zinc-blende ZnS (F-43m), -1.5% uniaxial strain along [111] by GGA-PBEsol (remark: doubtful) → average transverse strain 0.413 %
ZnTe (zinc telluride), +3% biaxial strain in the (001) plane, other dimensions held by LDA → theoretical VBM–CBM gap 0.76 eV; vs experiment: unstrained ZnTe (F-43m): band gap 2.39 eV (2 K)
CHfMoO (P3m1) by GGA-PBEsol → bulk modulus K 265 GPa
KLiF2 (P4/mmm) by GGA-PBEsol → bulk modulus K 42 GPa
CdMgSSe (R3m) by MS2 → formation energy -1.03 eV atom⁻¹
Ge4TaW (P4/mmm) by GGA-PBEsol → ρ0λ within the basal plane 15.34 10⁻¹⁶ Ω m², ρλ figure of merit for c-axis transport 39.05 10⁻¹⁶ Ω m², ν_VRH 0.190, longitudinal sound speed in the polycrystalline material 5.553 km/s, aggregate shear-wave velocity VS 3.436 km/s, elastic Debye temperature θD 453.9 K
zinc-blende GeSi, -1.5% biaxial strain in the (001) plane, other dimensions held by WC → theoretical VBM–CBM gap 0.33 eV; vs experiment: Si0.5Ge0.5 (alloy, amorphous): optical gap 1.43 eV (film, hydrogenated a-Si,Ge:H, about 50 at.% Ge, magnetron sputtered, Tauc plot)
Al (aluminum) by r²SCAN → density of electronic states g(E) within roughly 0.2 eV on either side of the Fermi level 0.349 states/eV per atom, mean Fermi velocity ⟨vF⟩ 15.40 10⁵ m/s, G_Hill 45.07 GPa, Hill Young's modulus EH 116.3 GPa, single-crystal elastic constant C11 144.8 GPa, single-crystal elastic constant C12 66.65 GPa; vs experiment: shear modulus 25 GPa (approximate), Young's modulus 68.9 GPa (fcc), C11 107 GPa (face-centred cubic, literature experiment), C12 63 GPa (fcc)